DFT results

When SrFe2O4 in No. 82 is calculated with r²SCAN+U, the maximum magnetic moment on an individual atom is 3.71 μ_B, the saturation magnetization is 0.00 T and the magnetic energy difference ΔE = E_other − E_FM (lowest-energy other order) is -286 meV per magnetic atom.
We ran r²SCAN on Fe11Co3Au2 in No. 221 and found that its maximum magnetic moment on an individual atom is 3.04 μ_B, its saturation magnetization is 2.16 T, its magnitude of the spin polarization at the Fermi level is 46 % and its magnetic energy difference ΔE = E_other − E_FM (lowest-energy other order) is 228.8 meV per magnetic atom.
In experiments on Ba3CrS5 (hexagonal, dimerized face-sharing CrS6 chains, P-62c), the ordered moment is 1.03 μB (for Cr, 4 K, neutron powder diffraction). When Ba3CrS5 in P63/mcm is calculated with PBE, the maximum magnetic moment on an individual atom is 2.55 μ_B, the saturation magnetization is 0.00 T, the magnitude of the spin polarization at the Fermi level is 0.0 % and the magnetic energy difference ΔE = E_other − E_FM (lowest-energy other order) is -78 meV per magnetic atom.
We ran r²SCAN on PaCoAs2 in No. 129 (remark: the magnetic order is undecided) and found that its maximum magnetic moment on an individual atom is 1.29 μ_B, its saturation magnetization is 0.13 T, its magnitude of the spin polarization at the Fermi level is 22 % and its magnetic energy difference ΔE = E_other − E_FM (lowest-energy other order) is 0.0 meV per magnetic atom.
When NaMn2SbS in No. 109 is calculated with r²SCAN+rVV10, the maximum magnetic moment on an individual atom is 3.91 μ_B, the saturation magnetization is 0.00 T and the magnetic energy difference ΔE = E_other − E_FM (lowest-energy other order) is -412.4 meV per magnetic atom.
When MnCo2 in No. 164 is calculated with r²SCAN, the maximum magnetic moment on an individual atom is 3.40 μ_B, the saturation magnetization is 2.37 T, the magnitude of the spin polarization at the Fermi level is 50 % and the magnetic energy difference ΔE = E_other − E_FM (lowest-energy other order) is 82 meV per magnetic atom.
When LiMnNiGe in No. 216 is calculated with PBE, the maximum magnetic moment on an individual atom is 3.22 μ_B, the saturation magnetization is 0.00 T, the magnitude of the spin polarization at the Fermi level is 0.0 % and the magnetic energy difference ΔE = E_other − E_FM (lowest-energy other order) is -1.5 meV per magnetic atom.
When Li2Fe5S8 in No. 81 is calculated with r²SCAN+rVV10, the maximum magnetic moment on an individual atom is 3.39 μ_B and the saturation magnetization is 0.16 T.
We ran r²SCAN on GdOF in R-3m and found that its maximum magnetic moment on an individual atom is 6.87 μ_B, its saturation magnetization is 0.00 T and its magnetic energy difference ΔE = E_other − E_FM (lowest-energy other order) is -3 meV per magnetic atom.
We ran r²SCAN+U on Sr2LuUO6 in P21/c (remark: the magnetic order is undecided) and found that its maximum magnetic moment on an individual atom is 0.90 μ_B, its saturation magnetization is 0.08 T and its magnetic energy difference ΔE = E_other − E_FM (lowest-energy other order) is 0.0 meV per magnetic atom.
When LuMnFeO4 in No. 74 is calculated with r²SCAN, the maximum magnetic moment on an individual atom is 3.96 μ_B, the saturation magnetization is 0.00 T and the magnetic energy difference ΔE = E_other − E_FM (lowest-energy other order) is -296 meV per magnetic atom.
We ran r²SCAN on Fe5Co4Ga in No. 194 and found that its maximum magnetic moment on an individual atom is 3.05 μ_B, its saturation magnetization is 0.00 T, its magnitude of the spin polarization at the Fermi level is 0.0 % and its magnetic energy difference ΔE = E_other − E_FM (lowest-energy other order) is -8 meV per magnetic atom.
We ran PBE on Gd2Ni in No. 62 and found that its maximum magnetic moment on an individual atom is 6.98 μ_B, its saturation magnetization is 0.00 T, its magnitude of the spin polarization at the Fermi level is 0.0 % and its magnetic energy difference ΔE = E_other − E_FM (lowest-energy other order) is -9 meV per magnetic atom.
When HfMn6GaGe5 in No. 183 is calculated with r²SCAN, the maximum magnetic moment on an individual atom is 2.46 μ_B, the saturation magnetization is 0.00 T, the magnitude of the spin polarization at the Fermi level is 0.0 % and the magnetic energy difference ΔE = E_other − E_FM (lowest-energy other order) is -18 meV per magnetic atom.
When Y2CoBr2 in No. 11 is calculated with r²SCAN+rVV10, the maximum magnetic moment on an individual atom is 1.57 μ_B and the magnitude of the spin polarization at the Fermi level is 100 %.
We ran r²SCAN+U on ScMoF6 in No. 148 (remark: the magnetic order is undecided) and found that its maximum magnetic moment on an individual atom is 1.76 μ_B, its saturation magnetization is 0.00 T and its magnetic energy difference ΔE = E_other − E_FM (lowest-energy other order) is 0.0 meV per magnetic atom.
We ran r²SCAN+U+rVV10 on NaVBr3 in No. 161 and found that its maximum magnetic moment on an individual atom is 2.61 μ_B, its saturation magnetization is 0.27 T and its magnetic energy difference ΔE = E_other − E_FM (lowest-energy other order) is 0.9 meV per magnetic atom.
When nickel orthotitanate in No. 65 is calculated with r²SCAN+U, the maximum magnetic moment on an individual atom is 1.67 μ_B, the saturation magnetization is 0.00 T and the magnetic energy difference ΔE = E_other − E_FM (lowest-energy other order) is -92 meV per magnetic atom.
We ran PBE on Eu2VBr6 in R-3 and found that its maximum magnetic moment on an individual atom is 6.86 μ_B, its saturation magnetization is 0.59 T and its magnetic energy difference ΔE = E_other − E_FM (lowest-energy other order) is 0.0 meV per magnetic atom.
When Na3Mn2OsH9 in No. 155 is calculated with r²SCAN+rVV10, the maximum magnetic moment on an individual atom is 3.49 μ_B, the saturation magnetization is 0.00 T and the magnetic energy difference ΔE = E_other − E_FM (lowest-energy other order) is -94.1 meV per magnetic atom.
Measurements on Sr2FeWO6 (P21/c) find an ordered moment of 3.86 μB (for Fe, 10 K, neutron powder diffraction). When SFWO in No. 14 is calculated with r²SCAN, the maximum magnetic moment on an individual atom is 3.65 μ_B, the saturation magnetization is 0.38 T, the magnitude of the spin polarization at the Fermi level is 100 % and the magnetic energy difference ΔE = E_other − E_FM (lowest-energy other order) is 38 meV per magnetic atom.
We ran r²SCAN on CuMn(TeO3)2 in No. 14 and found that its maximum magnetic moment on an individual atom is 4.02 μ_B, its saturation magnetization is 0.00 T and its magnetic energy difference ΔE = E_other − E_FM (lowest-energy other order) is -56 meV per magnetic atom.
Measurements on MnSb2O6 (P321) find an ordered moment of 4.12 μB (for Mn, 6 K, neutron powder diffraction). Measurements on MnSb2O6 (trigonal chiral layered, P321) find a saturation moment per atom of 0.5444 μB (powder, in a saturating field, 2.4 K, pulsed-field magnetisation). We ran PBE+U on manganese(II) antimonate in No. 136 and found that its maximum magnetic moment on an individual atom is 4.19 μ_B, its saturation magnetization is 0.00 T, its magnitude of the spin polarization at the Fermi level is 0.0 % and its magnetic energy difference ΔE = E_other − E_FM (lowest-energy other order) is -6 meV per magnetic atom.
When NaLiNi2F6 in No. 7 is calculated with r²SCAN, the maximum magnetic moment on an individual atom is 1.69 μ_B, the saturation magnetization is 0.00 T and the magnetic energy difference ΔE = E_other − E_FM (lowest-energy other order) is -48 meV per magnetic atom.
When Ti2Nb2S7 in No. 156 is calculated with r²SCAN (remark: the magnetic order is undecided), the maximum magnetic moment on an individual atom is 0.58 μ_B, the saturation magnetization is 0.18 T, the magnitude of the spin polarization at the Fermi level is 24 % and the magnetic energy difference ΔE = E_other − E_FM (lowest-energy other order) is 0.0 meV per magnetic atom.
When TiMn2Ni3Sb3 in Imm2 is calculated with r²SCAN, the maximum magnetic moment on an individual atom is 4.02 μ_B, the saturation magnetization is 0.68 T, the magnitude of the spin polarization at the Fermi level is 100 % and the magnetic energy difference ΔE = E_other − E_FM (lowest-energy other order) is 50 meV per magnetic atom.
We ran r²SCAN on MnFe7N in No. 119 and found that its maximum magnetic moment on an individual atom is 3.55 μ_B, its saturation magnetization is 2.48 T, its magnitude of the spin polarization at the Fermi level is 63 % and its magnetic energy difference ΔE = E_other − E_FM (lowest-energy other order) is 57 meV per magnetic atom.
We ran r²SCAN on Mn9Cu2Al5 in No. 139 and found that its maximum magnetic moment on an individual atom is 3.49 μ_B, its saturation magnetization is 0.16 T, its magnitude of the spin polarization at the Fermi level is 15 % and its magnetic energy difference ΔE = E_other − E_FM (lowest-energy other order) is -120 meV per magnetic atom.
We ran r²SCAN+U on Lu2NiHfO6 in No. 14 and found that its maximum magnetic moment on an individual atom is 1.70 μ_B, its saturation magnetization is 0.00 T and its magnetic energy difference ΔE = E_other − E_FM (lowest-energy other order) is -2.4 meV per magnetic atom.
We ran r²SCAN on Pt(O2)F6 in P-1 and found that its maximum magnetic moment on an individual atom is 0.53 μ_B, its saturation magnetization is 0.00 T, its magnitude of the spin polarization at the Fermi level is 100 % and its magnetic energy difference ΔE = E_other − E_FM (lowest-energy other order) is 15 meV per magnetic atom.
We ran r²SCAN on Co2ReSn in No. 225 and found that its maximum magnetic moment on an individual atom is 1.69 μ_B, its saturation magnetization is 1.03 T, its magnitude of the spin polarization at the Fermi level is 87 % and its magnetic energy difference ΔE = E_other − E_FM (lowest-energy other order) is 141 meV per magnetic atom.
We ran r²SCAN+U on Li2Co3F12 in No. 1 (remark: the magnetic order is undecided) and found that its maximum magnetic moment on an individual atom is 3.09 μ_B, its saturation magnetization is 0.07 T and its magnetic energy difference ΔE = E_other − E_FM (lowest-energy other order) is -40 meV per magnetic atom.